{"formula": "silica", "sg": "R-3", "case": "Ga-for-Si substitution, site fraction 1/12", "xc": "HSE", "lattice constant a [Å]": 12.65, "lattice constant c [Å]": 7.450, "mean distance from the doped site to its 4 nearest neighbours [Å]": 1.810, "change in volume per atom [%]": 0.300}
{"formula": "AsSe2", "sg": "C2/m", "xc": "rev-vdW-DF2", "calculated band gap [eV]": 0.4}
{"formula": "monoclinic lanthanum niobate", "case": "(110) surface plane, 4.9 Å thick film", "xc": "GGA-PBEsol", "calculated smallest direct gap [eV]": 4.237, "measured": "bulk LaNbO4 (monoclinic fergusonite, C2/c): band gap = 4.35 eV (powder, UV-vis diffuse reflectance)"}
{"formula": "CoRhTa4", "sg": "P4/mcc", "case": "(101) surface plane, 3.9 Å thick film", "xc": "HSE", "calculated band gap [eV]": 0.0}
{"formula": "Ga3PtSc2YGe2", "sg": "Amm2", "case": "(010) surface plane, 17.8 Å thick film", "xc": "r²SCAN", "surface energy [J/m²]": 0.9}
{"formula": "La3Au2Si4", "sg": "C2/m", "case": "(110) surface, 7.9 Å film", "xc": "HSE12", "calculated band gap [eV]": 0.0}
{"formula": "RuNbZr3", "sg": "R3m", "xc": "PET-OMAD-S (machine-learned potential)", "volume [Å³ per atom]": 19}
{"formula": "ZrTiC2", "sg": "R-3m", "case": "(11-20) surface, 6.4 Å film", "xc": "LDA", "work function [eV]": 3.6}
{"formula": "Hg11LiSe6Te6", "sg": "P1", "case": "dopant pair: middle", "xc": "HSE", "calculated gap between filled and empty levels [eV]": 0.000}
{"formula": "CdAt2", "sg": "R-3m", "case": "sheet, 1 layer", "xc": "r2SCAN+D3(BJ)", "formation energy [eV per atom]": -0.7}
{"formula": "Ni3PtCo4", "sg": "R3m", "case": "(11-20) surface plane, 6.3 Å thick film", "xc": "r²SCAN", "density of states within about 0.2 eV of the Fermi level [states/eV per atom]": 0.898, "spin polarisation near the Fermi level [%]": -64.88, "largest spin moment on one atom [μB]": 2.130}
{"formula": "Zn3Au2Sc2", "sg": "C2/m", "xc": "mBEEF", "remark": "doubtful: it includes the strain energy of another functional's geometry", "formation energy [eV per atom]": -0.6}